Formula	Space group	System	Functional	Remark	Result
GdI4K	P-1	-	r2SCAN	-	energy of formation -1.62 eV per atom
Bi4NiRh	P2_1/c	(0 1 0)-oriented surface, NM calculation	r2SCAN+rVV10	-	surface energy 0.93 J/m²
CaN2Si	P2_12_12_1	-	PBEsol ΔSCF, scaled to measurement	-	estimated energy of Ce³⁺'s lowest 4f-5d absorption 2.75 eV
Al2MgTe4	Pna2_1	start: r²SCAN	GW (G0W0 from r2SCAN)	-	calculated band gap 3.07 eV
CrMgO4	R-3c	-	r2SCAN0	-	calculated band gap 5.05 eV
Ir5Ni10OsTe32	C2	-	r2SCAN	-	bulk modulus 42 GPa
Gd3LuO14Ti4	C2	-	r2SCAN	the magnetic order is undecided	largest atomic moment 6.83 μB; magnetisation 0.31 T; lead of parallel spins over the best other order -2 meV per magnetic atom
B36TmV17	Cmmm	(0 0 1)-oriented surface	r2SCAN	-	surface energy 2.72 J/m²